Simulation summary

## TlNp(SO4)2 [C2/m]
DFT (r2SCAN) results
cell volume per atom: 16.1 A^3/atom

## Rh3In [I4/mmm]
DFT (r2SCAN) results
cell volume per atom: 15.1 A^3/atom

## C28H34Cl4Cu2N4O2 [P1]
r2SCAN+rVV10 results
cell volume per atom: 9.6 A^3/atom

## TiNiZnAl [F-43m]
DFT (r2SCAN) results
cell volume per atom: 13.4 A^3/atom

## Be2Te7Cl6 [Pnnm]
r2SCAN+rVV10 results
cell volume per atom: 29.3 A^3/atom
measured: volume 29.29 Å³/atom (diffraction)

## YCo4B [P6/mmm]
DFT (r2SCAN) results
cell volume per atom: 12.3 A^3/atom
measured: volume 12.54 Å³/atom (diffraction)

## C13H16N4O3 [P-1]
r2SCAN+rVV10 results
cell volume per atom: 8.9 A^3/atom

## MgHf4SnC2 [P-6m2]
DFT (r2SCAN) results
cell volume per atom: 17.8 A^3/atom